DFT results

chalcopyrite copper indium selenide (I4̄2d) / PBEsol+D3 / average volume per atom: 24.0 Å³/atom [lab value: volume 24.26 Å³/atom (diffraction)]
NiAs-type scandium monotelluride (P6₃/mmc), -1% uniaxial strain parallel to [11̄00] / r²SCAN / average volume per atom: 25.5 Å³/atom
rhombohedral Y₃ScO₆ (R3̄) / r²SCAN / average volume per atom: 14.1 Å³/atom
Si2SnGe (Cc), -2% uniaxial strain along [001] / GFN1-xTB (tight binding) / average volume per atom: 24.4 Å³/atom
monoclinic W₃Ge₅As (C2) / PBEsol / average volume per atom: 15.1 Å³/atom
trigonal SrMgO₂ (P3₁21) / MACE-MPA-0 (machine-learned potential) / average volume per atom: 15.7 Å³/atom
AuAg5 (P-62m) / AM05 / average volume per atom: 16.7 Å³/atom
monoclinic Hg₂MgZn₃S₄Se₂ (Pm) / HSE06 / average volume per atom: 23.4 Å³/atom